DFT results

InPS4 (space group I-4), (100) biaxial strain, ε = +1.5%
functional: GGA-PBEsol
wavenumber of the lowest-lying optical phonon at the Brillouin zone centre (negative if imaginary): 75.42 cm-1
one-third of the trace of the high-frequency dielectric tensor: 5.861
directionally averaged long-wavelength refractive index: 2.421
lab value: unstrained InPS4 (I-4): refractive index = 2.3963 (at 546 nm, in the basal plane)

Hf2Ta5C7 (space group I4/mmm), +3% uniaxial deformation along [110], cell otherwise fixed
functional: GGA-PBE
average DOS within approximately ±0.4 eV of the Fermi level: 0.299 states/eV per atom
strain-induced change in total energy: 19.07 meV/atom
stress along the uniaxial loading direction (positive for tension): 16.67 GPa

V3B2 (space group P4/mbm), under +4.5% shear between [001] and [100]
functional: TPSS
average DOS within approximately ±0.2 eV of the Fermi level: 0.356 states/eV per atom

YTaO4 (yttrium tantalate) (space group Cmmm)
functional: GGA-PBEsol
remark: doubtful
effective mass of electrons: 0.85 m_e

HfFeSe (space group F-43m)
functional: GGA-PBEsol
calculated band gap: 0.0 eV

CaZnGeSe3 (space group P-6)
functional: GGA-PBE
volume per atom: 25 Å^3/atom

LaLuF6 (space group P2/m)
functional: GGA-PBE
shortest La–neighbor distance in the first coordination shell: 2.242 Å
first-shell La bond distance (max.): 2.484 Å

bcc vanadium, at a pressure of 5 GPa
functional: EAM (force field)
volume per atom: 14 Å^3/atom
lab value: V (Im-3m) at ambient pressure: volume = 13.73 Å³/atom (diffraction)

BeO (space group F-43m)
functional: WC
G_H: 160.0 GPa
Young's modulus (Voigt–Reuss–Hill average): 397.3 GPa
elastic stiffness constant C44: 229.2 GPa
lab value: BeO (P63mc): Young's modulus = 400 GPa (fiber); BeO (bromellite, P63mc): shear modulus = 161.8 GPa (ultrasonic)

V4GeSn3 (space group P2/m)
functional: MS2
remark: doubtful
net magnetic moment μ: 0.2 μB per atom

Li2TaNbO6 (space group C2), +1% biaxial strain in the (100) plane
functional: PBE0@PBE
calculated lowest direct band-gap energy E_dir: 6.622 eV

Bi3InS3Se3 (space group R3m), (001) biaxial strain, ε = +1%
functional: LDA
effective mass of electrons: 0.18 m_e

ZnGeO2 (space group P4/nmm)
functional: rVV10
average DOS within approximately ±0.2 eV of the Fermi level: 0.144 states/eV per atom

HfTi2SiO8 (space group C2/m)
functional: MACE-MPA-0 (machine-learned potential)
remark: without LO-TO splitting
ω_max(Γ): 801 cm-1

Cs2Al2SO3 (space group R-3m), (0001) biaxial strain, ε = +0.75%
functional: GGA-PBE
volume per atom: 21 Å^3/atom

Sn3SSe5, sheet
functional: GLLB-SC
remark: doubtful
effective mass of electrons: 0.34 m_e

ScLuO3 (space group R3c)
functional: r²SCAN
volume per atom: 13 Å^3/atom

Cs3As (cesium arsenide) (space group P63/mmc)
functional: WC
remark: doubtful
average DOS within approximately ±0.2 eV of the Fermi level: 0.097 states/eV per atom

CsRb2MnF5 (space group P4/mbm)
functional: PBE+U
formation energy per atom: -2.9 eV atom⁻¹

AgAlSSe (space group Cc)
functional: PBEsol+D3(BJ)
direction-averaged hole mass m_h (harmonic mean): 0.498 m_e

GeSi2O6 (space group C2), -0.75% biaxial strain in the (100) plane
functional: GGA-PBE
a-axis length: 8.840 Å
b: 4.962 Å
lattice constant c: 5.544 Å
mass density: 3.070 g/cm³
mean nearest-neighbor separation: 1.655 Å
shortest Si–neighbor distance in the first coordination shell: 1.638 Å

ZrSn3S8 (space group R-3m)
functional: GGA-PBE
effective mass of electrons: 0.48 m_e

PbSnI6, two-dimensional (2D) nanosheet, +2.4% in-plane biaxial strain
functional: GGA-PBEsol
CBM depth below vacuum: 5.2 eV

Ru3Pt2 (space group P-3m1), on the lattice of Ru3Ni2
functional: GGA-PBE
average DOS within approximately ±0.2 eV of the Fermi level: 1.123 states/eV per atom